Task: estimate the r2SCAN result for SiPo<sub>2</sub> (No. 14).
Answer: rigidity modulus 9 GPa and Young modulus 22 GPa

Q: What does r2SCAN give for Sr<sub>2</sub>AlTa<sub>3</sub>O<sub>11</sub> (No. 167)?
A: The rigidity modulus is 79 GPa and the Young modulus is 209 GPa.

Q: What does r2SCAN give for VCrPdAu (I-4m2)?
A: The rigidity modulus is 72.1 GPa and the Young modulus is 186 GPa.

Task: estimate the r2SCAN+rVV10 result for Zr2RhPtCuSn2 (R3m).
Answer: rigidity modulus 45 GPa and Young modulus 124 GPa

Q: What does r2SCAN+rVV10 give for Rb<sub>24</sub>Th<sub>12</sub>Se<sub>37</sub> (No. 1)?
A: The rigidity modulus is 15 GPa and the Young modulus is 39 GPa.

Task: estimate the r2SCAN+rVV10 result for CsBi (No. 19).
Answer: rigidity modulus 4 GPa and Young modulus 12 GPa

Task: estimate the r2SCAN result for CuScTiBSe2 (P3m1).
Answer: rigidity modulus 41 GPa and Young modulus 109 GPa

Task: estimate the r2SCAN result for HgAl<sub>2</sub>SiSb<sub>4</sub> (No. 121).
Answer: rigidity modulus 30 GPa and Young modulus 76 GPa

Task: estimate the r2SCAN+rVV10 result for Ba<sub>4</sub>PdSb<sub>2</sub> (No. 122).
Answer: rigidity modulus 16 GPa and Young modulus 40 GPa

Q: What does r2SCAN+rVV10 give for Li<sub>2</sub>Sn(OH)<sub>6</sub>·2H<sub>2</sub>O (No. 14)?
A: The rigidity modulus is 22 GPa and the Young modulus is 57 GPa.

Task: estimate the r2SCAN result for antifluorite magnesium stannide (No. 225).
Answer: rigidity modulus 36 GPa and Young modulus 87 GPa
Experiment gives it a shear modulus of 34.2 GPa (single crystal, isotropic average of measured single-crystal elastic constants).

Task: estimate the r2SCAN+rVV10 result for Hg2CdZnSeS3 (Cm).
Answer: rigidity modulus 17 GPa and Young modulus 47 GPa

Q: What does r2SCAN give for ordered Mg<sub>0.25</sub>Zn<sub>0.75</sub>O (No. 156)?
A: The rigidity modulus is 44 GPa and the Young modulus is 120 GPa.

Task: estimate the r2SCAN result for Th2C3 (I-43d).
Answer: rigidity modulus 87 GPa and Young modulus 219 GPa

Task: estimate the r2SCAN result for MnGeO<sub>4</sub> (No. 14).
Answer: rigidity modulus 141 GPa and Young modulus 357 GPa

Q: What does r2SCAN+rVV10 give for Sm<sub>2</sub>Hg<sub>2</sub>W<sub>3</sub>O<sub>12</sub>(SeO<sub>4</sub>) (No. 1)?
A: The rigidity modulus is 26 GPa and the Young modulus is 64 GPa.

Q: What does PBEsol give for Zr<sub>4</sub>B<sub>2</sub>C<sub>2</sub>O (No. 164)?
A: The rigidity modulus is 166 GPa and the Young modulus is 401 GPa.

Task: estimate the r2SCAN result for Fe<sub>2</sub>Rh (No. 139).
Answer: rigidity modulus 92 GPa and Young modulus 239 GPa

Q: What does r2SCAN+rVV10 give for MgIn<sub>2</sub>Te<sub>2</sub>Se<sub>2</sub> (No. 5)?
A: The rigidity modulus is 15 GPa and the Young modulus is 39 GPa.

Task: estimate the r2SCAN+U result for TiOTe (No. 198).
Answer: rigidity modulus 37 GPa and Young modulus 101 GPa

Q: What does r2SCAN+rVV10 give for KI (Fm-3m)?
A: The rigidity modulus is 7 GPa and the Young modulus is 18 GPa.
Measurements on it find a shear modulus of 5.96 GPa and a Young's modulus of 14 GPa.

Task: estimate the r2SCAN+D4 result for YBiAlTe<sub>3</sub> (No. 164).
Answer: rigidity modulus 12 GPa and Young modulus 32 GPa

Q: What does r2SCAN+rVV10 give for Nd<sub>5</sub>Bi<sub>3</sub> (No. 193)?
A: The rigidity modulus is 32 GPa and the Young modulus is 81 GPa.

Q: What does r2SCAN+U give for Fe<sub>2</sub>Pt<sub>2</sub>O<sub>7</sub> (No. 2)?
A: The rigidity modulus is 82 GPa and the Young modulus is 219 GPa.

Task: estimate the r2SCAN result for Nb<sub>2</sub>Cr<sub>2</sub>C<sub>3</sub> (No. 12).
Answer: rigidity modulus 152 GPa and Young modulus 373 GPa

Q: What does r2SCAN give for La4Rh6O19 (I23)?
A: The rigidity modulus is 64 GPa and the Young modulus is 165 GPa.

Q: What does r2SCAN give for Cu<sub>3</sub>TiTa<sub>3</sub>O<sub>11</sub> (No. 5)?
A: The rigidity modulus is 65 GPa and the Young modulus is 177 GPa.

Task: estimate the r2SCAN result for MnTiN2 (I-42d).
Answer: rigidity modulus 61 GPa and Young modulus 162 GPa

Task: estimate the r2SCAN result for CaB2C4 (Ama2).
Answer: rigidity modulus 95.5 GPa and Young modulus 235 GPa

Task: estimate the r2SCAN result for PbW<sub>2</sub>Re<sub>2</sub>O<sub>12</sub> (No. 69).
Answer: rigidity modulus 123 GPa and Young modulus 315 GPa

Task: estimate the r2SCAN result for Zn<sub>2</sub>GeS<sub>2</sub> (No. 44).
Answer: rigidity modulus 38 GPa and Young modulus 99 GPa

Task: estimate the r2SCAN+U result for V2W3O14 (P21/c).
Answer: rigidity modulus 41 GPa and Young modulus 99 GPa